ScZr₂Zn₆, (101̄0) thin film, film thickness ca. 13 Å, Miller–Bravais indices {11-20} in the hexagonal parent, In substitution at the outermost Zn positions; BEEF-vdW; density of states within about 0.2 eV of the Fermi energy 0.823 states/eV per atom
Sc₄CdZnO₈ in F4̄3m, cubic, neutral O vacancy (V_O) (next to 1 Cd and 3 Sc), simulation box of 28 atoms; TM; theoretical widest gap in the density of states around E_F 1.743 eV; theoretical energy of the lowest unoccupied state relative to the highest occupied state 1.743 eV
LaSc₅Zn₄ in P4/mmm, tetragonal, (110) slab, film 7.0 angstroms in thickness; r2SCAN; workfunction 3.56 eV
TaVGe in Pnma, orthorhombic, (010) slab, film 6.8 angstroms in thickness; HISS; density of states within about 0.2 eV of the Fermi energy 0.370 states/eV per atom
Mg2NiCu in Fm-3m, (110) surface, 4.3 Å film; PBEsol; workfunction 3.51 eV
CoAs2O6 in P-31m; LDA (remark: not the ground state); maximum spin magnetic moment on a single atom 2.606 μ_B; vs experiment: ordered moment 2.66 μB (for Co, low-temperature neutron powder diffraction)
Ir2I5Br in Cm; rev-vdW-DF2; mixing energy relative to IrI₃ and IrBr₃ in the C2/m structure 5.977 meV per atom
Ca₃Mg₂Al in P4/mmm, tetragonal, (110) slab, film 5.4 angstroms in thickness; PET-MAD-S 1.6 (machine-learned potential); surface energy 0.63 J/m^2
TiV₂Mo in F4̄3m, cubic, (110) slab, film 6.5 angstroms in thickness; r2SCAN; surface energy 2.43 J/m^2
Y3Sc2GaN6 in Cm, P substituting for N (next to 2 Ga, 3 Sc and 1 Y), 1 in 18; HSE06; theoretical widest gap in the density of states around E_F 1.563 eV; theoretical energy of the lowest unoccupied state relative to the highest occupied state 1.563 eV
1T-platinum diselenide; PBEsol (remark: doubtful); density of states within about 0.4 eV of the Fermi energy 0.261 states/eV per atom
GaAl2P3 in P31m, (10-10) surface, 5.8 Å film; r2SCAN; ionisation energy 5.98 eV
LaIrRhAs2 in Cmme, P substituting for As (4-fold site), 1 in 12; r2SCAN+SOC; density of states within about 0.4 eV of the Fermi energy 0.558 states/eV per atom
anti-CdI2-type dititanium oxide, H dopant on an O site (H_O), sublattice concentration 1/9; MACE-MPA-0 (machine-learned potential); ΔE_sub 4.64 eV
Ti₂CuAl in P2₁/m, monoclinic; PBEsol; volume 14.9 Å³/atom
Ti₄N₂PSb in P6̄m2, hexagonal, neutral antisite Ti on the Sb sublattice (Ti_Sb), simulation box of 32 atoms; PBEsol; density of states within about 0.4 eV of the Fermi energy 0.554 states/eV per atom
MoMn₂Al, (110) thin film, around 8 angstroms thick, outermost aluminum swapped out for tin; LDA; workfunction 4.41 eV
Ta₇Cu₆ in R3̄m, rhombohedral, Zr dopant on a Ta site (Zr_Ta) (12-fold site), sublattice concentration 1/28; r2SCAN; density of states within about 0.4 eV of the Fermi energy 0.722 states/eV per atom
Sr₂CaP₄ in Fdd2, orthorhombic, (010) slab, film 12.8 angstroms in thickness; SCAN; theoretical E_g 1.18 eV
Ti₂MnIn in P4/mmm, tetragonal; MACE-MPA-0 (machine-learned potential) (remark: doubtful: it relaxed to a cell whose proportions differ from the given one's by over 8%); volume 16.1 Å³/atom
VWRh₆ in P6̄m2, hexagonal, Ti dopant on a vanadium site (Ti_V), sublattice concentration 1/6; r2SCAN; unit-cell edge length a 5.429 Å; lattice parameter c 4.320 Å; average distance from the dopant site to its 12 nearest neighbors 2.711 Å; relative change in volume per atom 0.284 %
Rh₈In in I4/mmm, tetragonal; PBEsol; bulk modulus K 256 GPa
L12 TaCo₃ in Pm3̄m, cubic, Si dopant on a Co site (Si_Co), sublattice concentration 1/24; LDA (remark: doubtful: it includes the strain energy of another functional's geometry); ΔE_sub -0.96 eV
Au₃In₅Sb in Imm2, orthorhombic, (100) slab, film 9.3 angstroms in thickness; LDA; workfunction 4.43 eV
Hf₅BN₄ in I4/m, tetragonal; PET-MAD-S 1.6 (machine-learned potential); ΔE_f -1.72 eV/atom
Cs₂Li₃I₅ in C2/m, monoclinic; PBEsol; bulk modulus K 12 GPa
MgCu₂GeSe₄ in I4̄2m, tetragonal, (100) slab, film 8.6 angstroms in thickness; HISS (remark: doubtful: it includes the strain energy of another functional's geometry); surface energy 0.86 J/m^2
Mg₁₂In₃Bi in P4/mmm, tetragonal, neutral C interstitial (Cᵢ), simulation box of 32 atoms; HSE12s (remark: doubtful); density of states within about 0.4 eV of the Fermi energy 0.345 states/eV per atom
W₂Pt₄Ni₃, (100) thin film, approximately 8 Å thick, indexed in the ordered unit cell, with Pd on the outermost Ni sites; PBEsol; nearest-neighbor distance averaged over all atoms 2.529 Å; thickness d from the bottommost to the topmost atom 7.119 Å; nearest-neighbour distance from a substitution site to the rest of the slab 2.648 Å
SrHOCl in P6₃mc, hexagonal; HSE06; ΔE_f -2.24 eV/atom
TiWAg₃Al₃ in Pmmm, orthorhombic; HSE06; theoretical E_g 0.00 eV
MnCo₂Sn in Fm3̄m, cubic, Fe dopant on a Co site (Fe_Co), sublattice concentration 1/16; r2SCAN; ΔE_sub 0.81 eV